| compound | system | experimental value | theory | calculated minimum direct band gap [eV] |
|---|---|---|---|---|
| wurtzite LiI | (0001) biaxial strain, ε = -0.75% | LiI (P63mc): optical gap 6.12 eV (film, exciton spectrum) | PBE | 4.519 |